First-principles data

Compound; Space group; Method; Remark; Bulk modulus K [GPa]; lab value
trigonal Hg3SSeTe; P3m1, No. 156; r²SCAN; -; 47; -
hexagonal Zn4Ga2O7; P63/mmc, No. 194; MACE-MPA-0 (machine-learned potential); -; 147; -
cubic rhenium trioxide; Pm-3m, No. 221; optB88-vdW; -; 247; bulk modulus = 211 GPa (from measured elastic constants)
rhombohedral FeCo2Au4; R-3m, No. 166; PET-OMat-S (machine-learned potential); -; 142; -
cubic Mg3Cu3As4; P-43m, No. 215; MACE-MPA-0 (machine-learned potential); -; 63; -
tetragonal hafnium oxide; P42/nmc, No. 137; PBE; -; 184; HfO2 (PbCl2 type, Pnma): bulk modulus = 340 GPa
trigonal GaAl2Sb3; P3m1, No. 156; PBEsol; -; 53; -
monoclinic B6N5P; Cm, No. 8; MACE-MPA-0 (machine-learned potential); -; 297; -
rock salt manganese(II) oxide; Fm-3m, No. 225; r²SCAN; not the ground state; 171; bulk modulus = 149.22 GPa (rock salt, 280 K, isothermal, pulse ultrasonics)
2H-SiGe; -; PBEsol; -; 81; -
tetragonal RbH8InN4; P4/n, No. 85; SevenNet-l3i5+D3(BJ) (machine-learned potential); -; 16; -
rhombohedral In4AlSb5; R3m, No. 160; PET-OMat-S (machine-learned potential); -; 41; -
cubic Cr4CN3; Pm-3m, No. 221; PBEsol; "not the ground state; doubtful"; 293; -
silicon-III; -; GFN1-xTB (tight binding); -; 71; bulk modulus = 117 GPa (Si-III (bc8), pressure derivative fixed at 5, compression)
MgCdHg3Te5; Imm2; PET-OMat-S (machine-learned potential); -; 33; -
monoclinic Sn2GeSi5; Cm, No. 8; GFN1-xTB (tight binding); -; 53; -